DFT results

Calculations on Y2TiAlN4 (P-42m) with PET-MAD-S 1.6 (machine-learned potential) yield a G_Hill of 52.53 GPa, an E_Hill of 140.9 GPa, a maximum phonon frequency at Γ (simulation cell) of 619.4 cm-1, an E_mix (ref. Y3AlN4 and Ti3AlN4, both P-43m) of -12.29 meV/atom, a ν_H of 0.341 and a longitudinal sound speed in the polycrystalline material of 6.987 km s⁻¹.
With DFT-r2SCAN, we obtain for N substituting for C in Zr2CS MAX phase (P63/mmc) (1 in 8) a unit-cell edge length a of 3.425 Å, a cell length c of 12.16 Å, a mean dopant-site bond length (CN = 6) of 2.322 Å and an atomic volume change ΔΩ/Ω_0 of -0.449 %.
Calculations on a gallium-I(010) slab (7.6 Å film) with DFT-PBEsol yield an E_surf of 0.93 J/m². Experimentally, Ga (Cmce) has a mean surface energy of 0.77 J/m² (293 K).
Calculations on a 2H-germanium(0001) slab (13.2 Å film, hydrogen-capped) with vdW-DF-cx yield a valence band maximum below the vacuum level of 4.26 eV.
With DFT (LDA), we obtain for a Fe2CoNi(110) slab (P4/mmm) (5.1 Å film) a mean nearest-neighbor separation of 2.392 Å, a film thickness measured between the outermost atomic centers of 3.454 Å and a shortest nearest-neighbor distance of 2.383 Å.
With DFT-PBE, we obtain for Ba3PbS2O10 (Cm) an effective mass of electrons of 1.42 m_e.
Calculations on a beta-tin nitride(10-10) slab (P63/m) (7.6 Å film) with DFT-PBEsol yield a work function Φ of 5.92 eV.
Calculations on HfGe2N4 (R3m) with DFT-PBE (remark: doubtful: it includes the strain energy of another functional's geometry) yield a formation enthalpy of -0.46 eV per atom.
Calculations on an AlGaP2(11-20) slab (P3m1) (9.7 Å film) with DFT (LDA) yield a valence band maximum below the vacuum level of 5.80 eV.
With DFT-HSE06, we obtain for an isolated sheet of Zr2TeSe3 a CBM depth below vacuum of 5.09 eV.
With DFT (LDA), we obtain for a zinc tin nitride(11-20) slab (P3m1) (6.8 Å film) a CBM depth below vacuum of 5.36 eV.
With SevenNet-l3i5 (machine-learned potential), we obtain for 2H-silver a V/N of 18.1 Å³/atom. As measured, it has a volume of 17.81 Å³/atom (diffraction).
Calculations on Al2In4SbAs4P (P1) with DFT-PBEsol (remark: doubtful: the gap is so narrow that the bands may be inverted) yield a hole effective mass m_h* harmonically averaged over directions of 0.089 m_e.
Calculations on a Ti2SiGe(010) slab (P-6m2) (7.0 Å film) with PET-OMat-S (machine-learned potential) yield an E_surf of 1.37 J/m².
Calculations on an In5GaN6(10-10) slab (P31m) (5.2 Å film) with r²SCAN+D3(BJ) yield a valence band maximum below the vacuum level of 5.13 eV.
Calculations on a CsLaSi4(110) slab (C2221) (6.7 Å film) with RPBE+D3+SOC (remark: doubtful) yield a DOS near E_F (about ±0.2 eV) of 0.309 states/eV per atom.